Crystal  Symmetry  System  Functional  Remark  Result  experiment
orthorhombic ordered Sn$_{0.5}$Ge$_{0.5}$  Pmma, no. 51  P = 6 GPa  MS2  doubtful  N(E) within ~0.2 eV of E$_{F}$ 0.046 states/eV per atom  -
CoCuC2  Amm2  -  r2SCAN  -  N(E) within ~0.2 eV of E$_{F}$ 0.466 states/eV per atom; avg. Fermi velocity v$_{F}$ 2.437 10⁵ m/s; spin polarization near the Fermi level -23.76 %; largest local magnetic moment (spin contribution) 1.698 μB  -
tetragonal NbHfEuKO$_{6}$  P4$_{2}$/mmc, no. 131  -  SevenNet-0 (machine-learned potential)  -  transverse wave speed c$_{T}$ in a polycrystalline solid 3.707 km/s; θ$_{D}$^el 511.9 K  -
W2SSe3  -  sheet, -0.8% uniaxial strain in its plane, at right angles to a shortest lattice vector  r2SCAN  -  average electron effective mass 0.34 m_0  -
cubic ZnTe  -  +2% (001) biaxial strain, out-of-plane dimension fixed  bond-order (force field)  -  strain-induced change in total energy 7.895 meV atom⁻¹; average of the two in-plane principal stresses (tension taken as positive) 2.150 GPa  -
monoclinic Nb6C5  C2/m  +2.4% uniaxial strain along [100]  LAK  -  N(E) within ~0.4 eV of E$_{F}$ 0.337 states/eV per atom  -
tetragonal NiTiSi$_{2}$  P4/mmm, no. 123  +0.75% (110) biaxial strain  PBEsol  -  mean atomic volume 12.5 Å^3/atom  -
hexagonal WZrB$_{4}$  P$\bar{6}$m2, no. 187  under +5.4% shear between [1$\bar{1}$00] and [0001]  PBE  -  N(E) within ~0.4 eV of E$_{F}$ 0.191 states/eV per atom; strain-induced change in total energy 17.43 meV atom⁻¹; shearing stress (τ) 9.757 GPa  -
cubic TiHfSrPbO$_{6}$  F$\bar{4}$3m, no. 216  -  PBE  -  E$_{f}$ -2.85 eV/atom  -
tetragonal ordered HgSe$_{0.8}$Te$_{0.2}$  I$\bar{4}$m2, no. 119  -  LDA  -  E$_{f}$ -0.19 eV/atom  -
cubic perovskite SnBaO$_{3}$  -  -1.5% strain along the [001] axis, no transverse cell relaxation  revPBE  doubtful: it includes the strain energy of another functional's geometry  strain-induced change in total energy 4.883 meV atom⁻¹  -
trigonal ordered Mg$_{0.25}$Cd$_{0.75}$Te  P3m1, no. 156  +2% [11$\bar{2}$0] uniaxial strain  PBE  -  mean atomic volume 35.8 Å^3/atom  -
monoclinic YInTe$_{3}$  Cc, no. 9  -  mBJ  -  computed min. direct gap 1.045 eV  -
trigonal WSSe  P3m1, no. 156  -  PBE+D3(BJ)  -  computed band gap 0.54 eV  WSSe (P3m1): optical gap = 1.84 eV (film, 1 layer, photoluminescence band centre)
zinkosite (ZnSO$_{4}$)  -  +1.6% strain along the [010] axis, no transverse cell relaxation  PBEsol  -  avg. NN distance r$_{NN}$ 1.567 angstrom; minimum first-shell distance around S 1.476 angstrom; longest S–neighbour distance in the first coordination sphere 1.515 angstrom  -
trigonal TiO$_{2}$  P3$_{1}$21, no. 152  +1% strain along the [0001] axis, no transverse cell relaxation  PBE  -  strain-induced change in total energy 0.524 meV atom⁻¹; stress along the uniaxial loading direction (positive for tension) 1.009 GPa  -
WCrCN  I-4m2  at 4 GPa  LDA  -  N(E) within ~0.2 eV of E$_{F}$ 0.671 states/eV per atom; spin polarization near the Fermi level 13.26 %; largest local magnetic moment (spin contribution) 1.603 μB  -
tetragonal ordered CdSe$_{0.5}$Te$_{0.5}$  P$\bar{4}$m2, no. 115  -  PBEsol  -  mean atomic volume 31.2 Å^3/atom  -
trigonal SnCdN$_{2}$  P3m1, no. 156  P = 3 GPa  PET-OMat-S (machine-learned potential)  -  mean atomic volume 16.0 Å^3/atom  -
trigonal AlGaInSb$_{3}$  P3m1, no. 156  under +4.5% shear between [1$\bar{1}$00] and [0001]  PBE  -  avg. NN distance r$_{NN}$ 2.718 angstrom; minimum first-shell distance around Ga 2.704 angstrom; longest Ga–neighbour distance in the first coordination sphere 2.742 angstrom  -
monoclinic Sb$_{4}$N$_{3}$F$_{3}$  C2/m, no. 12  P = 12 GPa  PET-MAD-S 1.6 (machine-learned potential)  -  mean atomic volume 13.3 Å^3/atom  -
trigonal WNbSe$_{4}$  P$\bar{3}$m1, no. 164  -0.8% (0001) biaxial strain  r2SCAN+D3(BJ)  -  strain perpendicular to the (0001) plane 0.270 %  -
orthorhombic WV  Cmmm, no. 65  -  r2SCAN  -  N(E) within ~0.4 eV of E$_{F}$ 0.819 states/eV per atom  -
hexagonal Sn$_{2}$Fe$_{3}$Cr$_{3}$  P$\bar{6}$m2, no. 187  +2% [0001] uniaxial strain  PBE  -  mean atomic volume 14.4 Å^3/atom  -
B3V3N8  P-6  -3% uniaxial strain along [1-100]  r2SCAN  -  strain-induced change in total energy 6.629 meV atom⁻¹; stress along the uniaxial loading direction (positive for tension) -6.970 GPa  -
monoclinic Cr$_{9}$Na$_{2}$O$_{19}$  C2/m, no. 12  -  PBE+U  -  largest local magnetic moment (spin contribution) 2.620 μB  -
SnGeO4  Pmn21  +1.5% uniaxial strain along [100]  rigid-ion Morse (force field)  -  strain-induced change in total energy 2.582 meV atom⁻¹; stress along the uniaxial loading direction (positive for tension) 5.149 GPa  -
NiMo2  P-3m1  -  PBE  doubtful: it includes the strain energy of another functional's geometry  E$_{f}$ 0.27 eV/atom  -
Mn2Fe3  Fmmm  -1.2% uniaxial strain along [010]  MEAM (force field)  -  mean atomic volume 11.9 Å^3/atom  -
sc As  -  -  PBE  -  density 6.108 g cm⁻³; avg. NN distance r$_{NN}$ 2.731 angstrom; unit-cell edge length a 2.731 angstrom; average As-site bond length (6 nearest neighbors) 2.731 angstrom  As (phase not stated): density = 5.72 g/cm³ (293 K, one allotrope, not named)
cubic Ce  Fm$\bar{3}$m, no. 225  fcc (A1) input geometry  PBEsol  -  unit-cell edge length a 4.588 angstrom; density 9.638 g cm⁻³; avg. NN distance r$_{NN}$ 3.244 angstrom; smallest separation between any cerium atom and another atom 3.244 angstrom  a = 4.82 Å (dense fcc (low-temperature), below 100 K); Ce (hexagonal, P63/mmc): density = 6.657 g/cm³
L10 PdCo  -  -  PBE  -  N(E) within ~0.4 eV of E$_{F}$ 1.262 states/eV per atom; spin polarization near the Fermi level -75.45 %; largest local magnetic moment (spin contribution) 1.904 μB; ΔE relative to the R$\bar{3}$m configuration -22.69 meV atom⁻¹  PdCo (phase not stated): ordered moment = 2 μB (for Co, neutron diffraction)